{"formula": "Pt3O8 (platinum oxide)", "sg": "#148", "xc": "r²SCAN", "density [g/cm³]": 10.09, "mean distance to the nearest neighbour [Å]": 1.950, "lattice constant a [Å]": 7.044, "lattice constant c [Å]": 8.194, "mean distance from the Pt site to its 6 nearest neighbours [Å]": 1.975}
{"formula": "Al4ZrTi2O12 (aluminum zirconium titanium oxide)", "sg": "#148", "case": "uniaxially strained by +3% along [11-20], zero transverse strain", "xc": "PET-OMat-S (machine-learned potential)", "energy relative to the unstrained cell [meV/atom]": 9.785, "uniaxial stress, positive in tension [GPa]": 10.14}
{"formula": "C6H12O6Re2S2", "sg": "#2", "xc": "r2SCAN+rVV10", "remark": "doubtful", "lattice constant b [Å]": 7.326, "lab value": "a = 6.044, b = 7.345, c = 7.84 Å (single crystal, 173 K, single-crystal X-ray diffraction, on the paper's own axes)"}
{"formula": "MnFeCo2Ni", "sg": "Fmm2", "xc": "PBEsol", "magnetic moment [μB per atom]": 1.46}
{"formula": "Hf2Al2C (hafnium aluminum carbide)", "sg": "#166", "xc": "HSE06", "volume [Å³ per atom]": 17.8}
{"formula": "Cr2Hf2C3 (chromium hafnium carbide)", "sg": "#160", "case": "-1% equibiaxial strain in (10-10)", "xc": "r²SCAN", "remark": "doubtful: the average over energy may be far from the value at the Fermi level itself, and can even change the other way", "density of states within about 0.2 eV of the Fermi level [states/eV per atom]": 0.238}
{"formula": "Na4BaAs2 (sodium barium arsenide)", "sg": "#166", "xc": "r²SCAN", "formation energy [eV per atom]": -0.77}
{"formula": "V-Ag compound V7Ag", "sg": "#229", "xc": "r²SCAN", "Poisson's ratio (Hill average)": 0.380, "longitudinal speed of sound in a polycrystal [km/s]": 5.998, "transverse speed of sound in a polycrystal [km/s]": 2.641, "elastic Debye temperature [K]": 371.3}
{"formula": "Sc2SbBi", "sg": "R-3m", "xc": "PBEsol", "density of states within about 0.2 eV of the Fermi level [states/eV per atom]": 0.199, "mean Fermi velocity [10⁵ m/s]": 6.601, "shear modulus (Hill average) [GPa]": 34.11, "Young's modulus (Hill average) [GPa]": 87.73, "elastic constant C11 [GPa]": 111.7, "elastic constant C12 [GPa]": 39.28}
{"formula": "CsAuSe2 (cesium gold selenide)", "sg": "#127", "case": "P = 2 GPa", "xc": "AK13", "hole mass (harmonic mean over directions) [m_e]": 1.335}
{"formula": "Cd3Zn3Se5Te", "sg": "P3m1", "case": "-0.8% biaxial strain in the (0001) plane", "xc": "HSE06", "volume [Å³ per atom]": 26.7}
{"formula": "NbB2F8", "sg": "#12", "case": "in the unit cell of VB2F8", "xc": "LDA", "remark": "doubtful: the cells may be in different spin or electronic states, so their differences needn't come from the stated change", "calculated band gap [eV]": 0.00}
{"formula": "FeCu4S5 (iron copper sulfide)", "sg": "#82", "xc": "MACE-MPA-0 (machine-learned potential)", "lowest optical phonon at the zone centre (negative if imaginary) [cm⁻¹]": 79.22}
{"formula": "Mg2Zn3S2Te3", "sg": "#160", "xc": "PET-MAD-S 1.6 (machine-learned potential)", "volume [Å³ per atom]": 26.4}
{"formula": "Zn4O3S", "sg": "#121", "xc": "CAM-B3LYP", "calculated band gap [eV]": 5.27}
{"formula": "CHN5O3", "sg": "#9", "case": "uniaxial strain ε = -2.4% along [001]", "xc": "r2SCAN+D3(BJ)", "energy relative to the unstrained cell [meV/atom]": 0.343, "uniaxial stress, positive in tension [GPa]": -0.425}
{"formula": "Ba2InO3Br", "sg": "P4/nmm", "xc": "optB88-vdW", "calculated smallest direct gap [eV]": 2.262}
{"formula": "Zr-Ir-Rh-Pd compound Zr8Ir5RhPd2", "sg": "#8", "xc": "r²SCAN", "density of states within about 0.4 eV of the Fermi level [states/eV per atom]": 0.667}
{"formula": "Ba2LaRuO6 (barium lanthanum ruthenium oxide)", "sg": "#148", "case": "uniaxially strained by +3% along [0001], zero transverse strain", "xc": "r²SCAN", "remark": "doubtful: two programs disagree under PBEsol", "energy relative to the unstrained cell [meV/atom]": 6.478}
{"formula": "CS2", "sg": "#60", "case": "P = 1.5 GPa", "xc": "optB88-vdW", "hole mass (harmonic mean over directions) [m_e]": 0.849}
{"formula": "C14H8ClNO2", "sg": "#19", "case": "P = 4.5 GPa", "xc": "r2SCAN+D3(BJ)", "volume [Å³ per atom]": 8.6, "lab value": "C14H8ClNO2 (P212121) at ambient pressure: volume 10.99 Å³/atom (294 K, diffraction)"}
{"formula": "SrZn2PbTe4", "sg": "P2/m", "xc": "PBEsol", "volume [Å³ per atom]": 28.5}
{"formula": "MnFeIr2Co2In2", "sg": "P-4m2", "case": "P-4m2 order with 33% unlike pairs", "xc": "SevenNet-0 (machine-learned potential)", "energy relative to the P-4m2 order with 100% unlike pairs [meV/atom]": -1.693}
{"formula": "Co-Ag-Cu compound Co3Ag4Cu", "sg": "#10", "case": "+1% equibiaxial strain in (001)", "xc": "EAM (force field)", "energy relative to the unstrained cell [meV/atom]": 2.121, "mean in-plane stress, positive in tension [GPa]": 2.299}